Computed values

When Li<sub>3</sub>RhH<sub>4</sub> (space group Cmcm) is calculated with r2SCAN meta-GGA, the E<sub>f</sub> is -0.47 eV per atom.
When Sr2ZnGe2OS6 (P-421m) is measured, the band gap is 3.73 eV (tetragonal). We ran HSE06 hybrid DFT on Sr2ZnGe2OS6 (space group P-421m) and found that its calculated E<sub>g</sub>^dir is 3.64 eV.
We ran r2SCAN meta-GGA on Mg4Te3S (space group Pmm2) and found that its E<sub>f</sub> is -1.18 eV per atom.
We ran r2SCAN meta-GGA on CsTlPb (space group Cm) and found that its mass density is 6.73 g/cm³, its E<sub>hull</sub> (compound itself excluded from the hull) is 10 meV atom⁻¹, its crystal binding energy relative to isolated atoms is 2.12 eV per atom and its N(E<sub>F</sub>) is 0.39 per eV per atom.
We ran r2SCAN+rVV10 on ordered Mg<sub>0.25</sub>Hg<sub>0.5</sub>Cd<sub>0.25</sub>Se (space group I-42m) and found that its modulus of rigidity is 14 GPa and its Young's modulus E is 38 GPa.
When Zr<sub>4</sub>RuPd (space group P4/mmm) is calculated with r2SCAN meta-GGA, the net magnetic moment μ is 0.00 μB per atom.
When ordered Ga<sub>0.5</sub>Al<sub>0.5</sub>Sb (space group P-4m2) is calculated with HSE06 hybrid DFT, the net magnetic moment μ is 0.00 μB per atom.
When Dy<sub>3</sub>AlS<sub>6</sub> (space group Cmc2<sub>1</sub>) is calculated with HSE06+D3, the mean atomic volume is 21.6 Å3/atom.
When Zn<sub>2</sub>Pd<sub>3</sub>O<sub>8</sub> (space group C2/m) (temperature: 300, mass of: Zn, mass: 300.0) is calculated with Boltzmann equation in r2SCAN+U, with Zn's mass set to 300, the relative coherence contribution to the lattice thermal conductivity at 300 K (BTE, r2SCAN+U, mass of one element modified) is 3.60 %, the four-phonon scattering fraction for heat-carrying phonons at 300 K (BTE, r2SCAN+U, one element's mass changed) is 7.6 %, the phonon mean free path at 50% cumulative lattice thermal conductivity at 300 K (BTE, r2SCAN+U, one element's mass changed) is 37.9 nm, the a-axis phonon thermal conductivity κ<sub>ph</sub> at T = 300 K (Boltzmann transport, r2SCAN with Hubbard U, one element's mass artificially changed) is 4.17 W/(m·K), the lattice thermal conductivity along the b axis at 300 K (BTE, r2SCAN+U) with the atomic mass of one element modified is 7.29 W/(m·K) and the c-axis lattice thermal conductivity at 300 K from the Boltzmann transport equation in r2SCAN+U with the atomic mass of one element modified is 10.33 W/(m·K).
We ran r2SCAN meta-GGA on K4ZnF6 (space group R-3c) and found that its E<sub>f</sub> is -2.88 eV per atom.
We ran r2SCAN meta-GGA on NdPdBi (space group F-43m) and found that its lattice thermal conductivity along the most conductive direction at 300 K (BTE, r2SCAN) is 4.74 W/(m·K).
When ZrGeTe<sub>4</sub> (space group Cmc2<sub>1</sub>) is calculated with HSE06+D3, the calculated E<sub>g</sub>^dir is 0.64 eV, the mass density is 6.85 g/cm³ and the E<sub>hull</sub> (compound itself excluded from the hull) is -19 meV atom⁻¹.
We ran r2SCAN meta-GGA on YMn2O6 (space group P-31m) and found that its highest magnetic moment on any atom is 2.30 μ_B, its saturation magnetisation μ_0M_s is 0.58 T, its magnitude of the spin polarisation P at the Fermi energy is 100 % and its lowest energy among non-FM spin configurations, referenced to FM is 9 meV per magnetic atom.
We ran r2SCAN+U on columbite-type NiV<sub>2</sub>O<sub>6</sub> (space group Pbcn) and found that its mass density is 4.81 g/cm³ and its E<sub>hull</sub> (compound itself excluded from the hull) is 7 meV atom⁻¹.
We ran Slack's formula on r2SCAN+U's elastic constants on Ag<sub>3</sub>F<sub>8</sub> (space group P2<sub>1</sub>/c) and found that its κ<sub>L</sub> (Slack, 300 K) is 0.4 W/(m·K).
We ran r2SCAN+rVV10 on Sc<sub>2</sub>SiSe (space group I4<sub>1</sub>/amd) (temperature: 300, grain: 20) (remark: without scattering by electrons; metallic, and in good metals electrons carry most of the heat; the lattice part leaves out scattering by electrons, so may be too high) and found that its lattice thermal conductivity along the most conductive direction at 300 K (BTE, r2SCAN) is 26.50 W/(m·K), its κ<sub>L</sub> (avg., isotopically pure, 300 K, r2SCAN-BTE) is 25.23 W/(m·K), its lattice contribution to the thermal conductivity along a at 300 K (Boltzmann transport, r2SCAN functional) is 26.50 W/(m·K), its κ<sub>L</sub> along b at 300 K (r2SCAN, phonon BTE) is 26.50 W/(m·K) and its r2SCAN BTE lattice thermal conductivity along c at 300 K is 18.37 W/(m·K).
When TaWSi<sub>4</sub> (space group P4/mmm) is calculated with r2SCAN meta-GGA, the mean atomic volume is 13.9 Å3/atom.
We ran r2SCAN meta-GGA on the (011) surface of W2FeB2 (space group Immm) and found that its surface formation energy is 3.76 J m-2.
When Co13Ni16 (space group I-43m) is calculated with r2SCAN meta-GGA, the mean atomic volume is 10.8 Å3/atom.
When Hf3TiO8 (space group I-42m) is calculated with r2SCAN+rVV10, the net magnetic moment μ is 0.00 μB per atom.
We ran r2SCAN meta-GGA on the (110) surface of antiperovskite Er<sub>3</sub>AlC and found that its vacuum work function is 2.39 eV.
We ran Meep, on r2SCAN with the gap of HSE06 on BaRuO<sub>4</sub> (space group I4<sub>1</sub>/a) and found that its wire-grid extinction ratio (ER) at λ = 248 nm is 19.2 dB and its wire grid polarizer transmission (248 nm) is 52 %.
We ran DFT (PBEsol) on the (001) surface of TiV<sub>3</sub> (space group P4/nmm) and found that its surface formation energy is 1.53 J m-2.
We ran Boltzmann equation in PBEsol on grattarolaite (Fe<sub>3</sub>O<sub>3</sub>(PO<sub>4</sub>)) (space group R3m) (temperature: 300) (remark: without scattering by spins) and found that its PBEsol-BTE ⟨κ<sub>lat</sub>⟩ at 300 K is 3.26 W/(m·K), its lattice thermal conductivity along the least conductive direction at 300 K (BTE, PBEsol) is 3.26 W/(m·K) and its ratio of κ<sub>ph</sub> in the most conductive direction to that in the least conductive (300 K, Boltzmann equation, PBEsol) is 1.00.
We ran r2SCAN meta-GGA on AgZnInSe<sub>3</sub> (space group Cm) and found that its lattice contribution to the thermal conductivity along a at 300 K (Boltzmann transport, r2SCAN functional) is 1.63 W/(m·K), its κ<sub>L</sub> along b at 300 K (r2SCAN, phonon BTE) is 2.06 W/(m·K), its r2SCAN BTE lattice thermal conductivity along c at 300 K is 1.62 W/(m·K), its phonon mean free path at 50% cumulative lattice thermal conductivity at 300 K (BTE, r2SCAN) is 52.9 nm, its κ<sub>L</sub> (avg., isotopically pure, 300 K, r2SCAN-BTE) is 1.80 W/(m·K) and its 4-phonon to total scattering rate ratio for heat-carrying modes (phonon BTE, r2SCAN, 300 K) is 31.0 %.
We ran HSEsol on RbO<sub>3</sub> (space group P2<sub>1</sub>/c) and found that its mean atomic volume is 17.6 Å3/atom.
In the lab, NaMgSb (P4/nmm) shows a volume of 27.57 Å³/atom (diffraction). When NaMgSb (space group P4/nmm) is calculated with r2SCAN meta-GGA, the mean atomic volume is 27.4 Å3/atom.
We ran HSE06 hybrid DFT on ordered CuAlSe<sub>1.5</sub>S<sub>0.5</sub> (space group C2) and found that its E<sub>f</sub> is -0.85 eV per atom.
We ran vdW-DF3-opt2 on Pb<sub>3</sub>CdSe<sub>4</sub> (space group R-3m) and found that its mean atomic volume is 27.5 Å3/atom.
We ran HSE06 hybrid DFT on double perovskite Ca<sub>3</sub>TeO<sub>6</sub> (remark: without LO-TO splitting) and found that its highest phonon wavenumber at q = 0 (without LO–TO splitting) is 740 cm^-1.
We ran r2SCAN+rVV10 on SrCu<sub>2</sub>Sn<sub>2</sub> (space group C2/m) and found that its ω<sub>p</sub> (E ∥ a) is 5.41 eV, its plasma frequency for light polarized along b is 5.11 eV, its ħω_p,c is 4.34 eV and its ω<sub>p</sub> (maximum over directions) is 5.42 eV.
We ran r2SCAN+rVV10 on Pd<sub>2</sub>Au<sub>3</sub>In<sub>3</sub> (space group Pbam) and found that its E<sub>f</sub> is -0.36 eV per atom.